Computed values

In experiments on PtMo3 (Pm-3n), the volume is 15.50 Å³/atom (diffraction). At the HISS level, Cr3Si-type PtMo₃ shows a cell volume per atom of 15.1 Å3/atom. In experiments on SiO2 (P3121), the formation enthalpy is -910.9 kJ/mol (low quartz (α-quartz), 298 K). At the DFT-PBEsol level, α-quartz silicon dioxide shows a formation enthalpy of -2.88 eV atom⁻¹. At the PET-OMat-S (machine-learned potential) level, Al₅Rh₄Ti in P4/mmm (-2.25% (001) biaxial strain, out-of-plane dimension fixed) shows a total energy per atom referenced to zero strain of 17.81 meV/atom and an avg. in-plane stress (+ = tension) of -9.498 GPa. At the DFT-r2SCAN level, ZnFeTa₂ in P4/mmm shows a bulk elastic modulus of 194 GPa.